Task: estimate the DFT-r2SCAN result for CrSi2 in I4/mmm.
Answer: bulk modulus 217 GPa
As measured, CrSi2 (P6222) has a bulk modulus of 172 GPa (single crystal).

Q: What does PET-OMat-S (machine-learned potential) give for AlSb (aluminum antimonide) in No. 63?
A: The bulk modulus is 37 GPa.
In the lab, AlSb (zincblende, F-43m) shows a bulk modulus of 58 GPa.

Q: What does MS2 give for half-Heusler ZrPtSn?
A: The bulk modulus is 151 GPa.

Task: estimate the SevenNet-0+D3(BJ) (machine-learned potential) result for Bi4O4Cl3Br in No. 38.
Answer: bulk modulus 47 GPa